| compound | space group | theory | remark | result | measured |
|---|---|---|---|---|---|
| PbTe2 | I4/mcm, No. 140 | hybrid DFT (HSE06) | - | calculated E_g 0.0 eV | - |
| Ce2IrN3 | Immm, No. 71 | DFT (r2SCAN) | - | formation energy per atom -1.3 eV per atom | - |
| Sb2SiO5 | P21/c, No. 14 | DFT (r2SCAN) | - | formation energy per atom -2.0 eV per atom | - |
| Ca2MgAg3 | R-3m, No. 166 | DFT (PBEsol) | - | ρ 5.37 g/cc; N(E_F) 0.53 per eV per atom | - |
| Ir2AlGe2 | P-3m1, No. 164 | DFT (PBEsol) | - | resistivity ρ at 300 K 16 micro-ohm cm | - |
| K2AuAs | Cmcm, No. 63 | r2SCAN+rVV10 | without LO-TO splitting | highest optical phonon frequency at Γ 216 1/cm | - |
| LiAlSi3O8 | C2, No. 5 | DFT (r2SCAN) | - | formation energy per atom -3.0 eV per atom | - |
| Pb2(CN2)S | C2/m, No. 12 | r2SCAN+rVV10 | - | average volume per atom 19 Å^3/atom | - |
| KTlWO4 | P-1, No. 2 | r2SCAN+rVV10 | - | calculated volume deformation potential a_V of the bandgap 1.14 eV; pressure derivative of the band gap -61.0 meV per GPa | - |
| NaGaI4 | Pmn21, No. 31 | r2SCAN+rVV10 | - | bulk modulus 11 GPa | - |
| BTGS | P321, No. 150 | DFT (r2SCAN) | - | average volume per atom 14 Å^3/atom | volume = 14.17 Å³/atom (298 K, diffraction) |
| ZrCuSiP | P4/nmm, No. 129 | r2SCAN+rVV10 | - | solar absorptance α_s (flat surface) 49 %; plasmonic figure of merit −ε′/ε″ at 633 nm 0.00; reflectivity R(λ = 633 nm) 50 % | - |
| LaIrC | P42/mmc, No. 131 | DFT (PBEsol) | - | resistivity ρ at 300 K 13 micro-ohm cm | - |
| Rb3BiBr6 | P42/m, No. 84 | r2SCAN+rVV10 | - | average volume per atom 35 Å^3/atom | - |
| SrAcTl2 | Fm-3m, No. 225 | DFT (r2SCAN) | - | average volume per atom 34 Å^3/atom | - |
| LiSc3Zn8 | Pmmm, No. 47 | r2SCAN+rVV10 | - | largest principal value of the plasma frequency tensor 5.49 eV; range of the plasma energy ħω_p over all directions (highest minus lowest) 2.99 eV | - |
| Sr4Ni4Ge | P3m1, No. 156 | DFT (r2SCAN) | the magnetic order is undecided | largest atomic magnetic moment 0.42 μB; magnetization 0.03 T; unsigned degree of spin polarisation at E_F 31 %; energy of the lowest non-ferromagnetic order relative to the ferromagnetic state 0.1 meV per magnetic atom | - |
| MgAs2P2 | P21/c, No. 14 | DFT (r2SCAN) | - | average volume per atom 22 Å^3/atom | - |
| KBaP | Pnma, No. 62 | r2SCAN+rVV10 | - | ρ 3.53 g/cc; energy of cohesion 3.10 eV per atom | - |
| Ba2Ga3Al | Cm | isotropic Eliashberg theory in PBEsol | - | T_c (isotropic Migdal–Eliashberg) 0.0 K | - |
| LuNiSi2 | Cmcm, No. 63 | r2SCAN, for the best-conducting or the mean polarisation | - | first plasmon energy E_p (best-conducting or mean polarisation) 17.93 eV | - |
| SbB5O8F2 | Cmc21, No. 36 | DFT (r2SCAN) | - | formation energy per atom -2.5 eV per atom | - |
| Ba6InN2 | P-6m2, No. 187 | DFT (r2SCAN) | - | RMS Fermi velocity v_F,rms 2.59 10⁵ m/s | - |
| CsTlThCl6 | F-43m, No. 216 | r2SCAN+rVV10 | - | ω_max(Γ) without LO-TO splitting 316 1/cm | - |